Simulation summary

formula & space group & system & functional & remark & result & observed \\
\hline
RbYbSe$_2$ & R$\bar{3}$m, No. 166 & constrained to the RbEuSe$_2$ lattice & PBEsol+SOC & 4f levels left out & theoretical direct gap E$_g$,dir 2.323 eV & - \\
V$_5$CoSi$_2$ & P$\bar{4}$m2, No. 115 & under uniaxial strain of +2.4% in the [110] direction & MACE-MPA-0 (machine-learned potential) & - & cell volume per atom 12.4 Å³/atom & - \\
V$_2$Fe$_3$Sn$_3$ & Pmmm, No. 47 & constrained to the Mn$_2$Fe$_3$Sn$_3$ lattice & DFT-PBEsol & - & nearest-neighbor distance averaged over all atoms 2.644 angstrom; mean distance between the vanadium site and the 12 closest atoms 2.750 angstrom & - \\
Sr2CrNbO6 & C2/m & spins ferromagnetic & hybrid DFT (HSE06) & - & theoretical energy band gap 3.12 eV & Sr2CrNbO6 (Fm-3m): band gap = 2.36 eV (diffuse reflectance) \\